First-principles data

Compound & Space group & Case & Method & Remark & Result & measured \\
\hline
trigonal ZrHf$_2$Se$_2$Te$_4$ & P3m1 & +0.8% strain applied along the [11$\bar{2}$0] axis & rVV10 & - & volume per atom 29.7 Å^3/atom & - \\
tetragonal GaCo$_2$Y$_3$ & P4/mmm & -1.5% (001) biaxial strain & GGA-PBEsol & doubtful & net magnetic moment μ 0.16 Bohr magnetons per atom & - \\
hexagonal Zr$_2$CSb & P6$_3$/mmc & - & HISS & - & volume per atom 17.7 Å^3/atom & - \\
CuC2N2S2 & C2/m & - & r²SCAN & - & computed energy band gap 0.00 eV & CuC2N2S2 (triclinic chain structure, P-1): band gap 1.3 eV (powder, diffuse reflectance) \\
tetragonal InBa$_2$O$_3$Br & P4/nmm & - & DD-r2SCANH & - & computed E$_g$ (direct) 4.954 eV & - \\
BaAgPSe3 & P21/m & - & HSE06 & doubtful & computed energy band gap 0.22 eV & - \\
cubic ZnCoSb & F$\bar{4}$3m & - & MS1 & - & volume per atom 16.4 Å^3/atom & - \\
tetragonal W$_3$Ti$_2$V & P4/mmm & - & MACE-MPA-0 (machine-learned potential) & - & volume per atom 15.5 Å^3/atom & - \\
Nb4CuAl & I422 & - & GGA-PBEsol & without LO-TO splitting & top zone-centre optical mode 405 cm^-1 & - \\
rhombohedral In$_2$SiO & R$\bar{3}$m & - & AM05 & - & volume per atom 18.8 Å^3/atom & - \\
orthorhombic ZnNiLu$_2$Si$_2$ & Pmm2 & - & r²SCAN & - & density of states within about 0.2 eV of the Fermi energy 0.512 states/eV per atom; polarization-averaged intraband plasma energy 4.830 eV; direction-averaged ρλ 12.28 10⁻¹⁶ Ω m² & - \\
tetragonal InCuSr$_2$O$_3$S & P4/nmm & (001) plane strained biaxially by +1.6%, remaining dimensions unchanged & r²SCAN & - & computed E$_g$ (direct) 0.970 eV & unstrained InCuSr2O3S (P4/nmm): band gap 2.29 eV (powder, diffuse reflectance) \\
monoclinic SnMgLi$_2$Se$_2$Te$_2$ & C2 & - & GGA-PBEsol & - & Debye temperature (elastic) 177.3 K & - \\
Rb3AuCl2 & Immm & - & TPSS & - & computed energy band gap 3.52 eV & - \\
rhombohedral PbBaO$_3$ & R$\bar{3}$ & - & AK13 & - & direction-averaged optical dielectric constant 4.268; directionally averaged long-wavelength refractive index 2.066; birefringence (n$_e$ − n$_o$) -0.177 & - \\
Ga2CS & I-42d & -3.6% biaxial strain in the (100) plane & HSEsol & - & computed E$_g$ (direct) 2.135 eV & - \\
V2Mo3 & R-3m & - & GGA-PBEsol & - & density of states within about 0.2 eV of the Fermi energy 0.609 states/eV per atom; G$_H$ 95.00 GPa; E$_{Hill}$ 252.7 GPa; C$_{11}$ 369.0 GPa; C$_{12}$ 175.7 GPa; C$_{13}$ 201.5 GPa & - \\
rhombohedral CdAg$_2$GeCl$_6$ & R3 & - & r2SCAN+rVV10+SOC & - & computed energy band gap 2.86 eV & - \\
SnSi7 & Pm & - & LDA & - & computed energy band gap 0.00 eV & - \\
K2TiRuC6 & Fm-3m & - & HSE06 & - & volume per atom 13.7 Å^3/atom & - \\
rhombohedral Zn$_3$MgCa$_2$ & R$\bar{3}$m & - & HSE06 & - & K$_0$ 39 GPa & - \\
orthorhombic Ni$_2$InCa$_2$ & Immm & - & PET-OMat-S (machine-learned potential) & - & E$_f$ -0.29 eV atom⁻¹ & - \\
Mg4SSeTe2 & P3m1, trigonal & - & PET-OMAD-S (machine-learned potential) & without LO-TO splitting & top zone-centre optical mode 355 cm^-1 & - \\
Cd2Pb2AsP2Sb & C2 & - & r2SCAN+rVV10 & - & volume per atom 29.5 Å^3/atom & - \\